Simulation summary

Within r2SCAN+D3(BJ), the (110) Hf4MoPd surface in P4/mmm (7.0 Å film) is found to have a vacuum work function of 4.2 eV. Ti4InSnC2 in P-6m2 was studied in PET-MAD-S 1.6 (machine-learned potential) (remark: without LO-TO splitting), where its highest phonon wavenumber at q = 0 (without LO–TO splitting) equals 592 1/cm. Ir3InAl2 in P4/mmm was studied in PBEsol, where its bulk modulus K equals 225 GPa. Within HSE06, the (001) Ti5NbIr6 surface in Immm (12.2 Å film) is found to have a density of states within about 0.2 eV of the Fermi energy of 0.546 states/eV per atom. Cd substituting for Al (next to 4 Pt) in Pt2CuAl3 in P-4m2 (1 in 12) was studied in r2SCAN, where its substitution energy E_sub equals 1.4 eV. the (100) In2Ga3P4As surface in Imm2 (8.0 Å film) was studied in PBEsol, where its ionization potential equals 5.1 eV. Within HSE06, the (100) ordered Mg0.5Zn0.5O surface in Pna21 (11.3 Å film) is found to have a theoretical direct band gap of 3.588 eV. Experimentally, Mg0.5Zn0.5O (alloy, P63mc) has a band gap of 4.5 eV (film). Within PBEsol, ordered Ba0.5Ca0.5P in P-6m2 is found to have a bulk modulus K of 48 GPa. SnGe2 in C2/m was studied in rMS-RPBEl, where its density of states within about 0.4 eV of the Fermi energy equals 0.073 states/eV per atom. Within LDA, a slab model of the (100) surface of TaGeSb (about 7 Å thick (on the ordered crystal's own axes), with Zr for the outermost Ta) is found to have a vacuum work function of 4.1 eV. Within SG4, the (110) AuGa surface in Pnma (9.3 Å film) is found to have a vacuum work function of 4.3 eV. Within r2SCAN, PtPdAgGa in P4mm is found to have a density of states within about 0.4 eV of the Fermi energy of 0.249 states/eV per atom. Within HSE06, the (110) Y8Zn2In surface in C2/m (9.6 Å film) is found to have a density of states within about 0.2 eV of the Fermi energy of 0.897 states/eV per atom. Within Hartree-Fock, a neutral vacancy on the Cl sublattice (site 2 of 2) in CaInCl3 in Cmcm (30-atom cell) is found to have a theoretical HOMO-LUMO gap of 6.341 eV. Neutral Hf on the Sn site in Hf5AgSn3 in P63/mcm (36-atom cell, from the pure elements) was studied in r2SCAN+rVV10 (remark: doubtful: it includes the strain energy of another functional's geometry), where its energy of formation equals 1.7 eV. TaW2Mo8 in C2/m was studied in PET-OMat-S (machine-learned potential), where its volume per atom equals 16 Å^3/atom.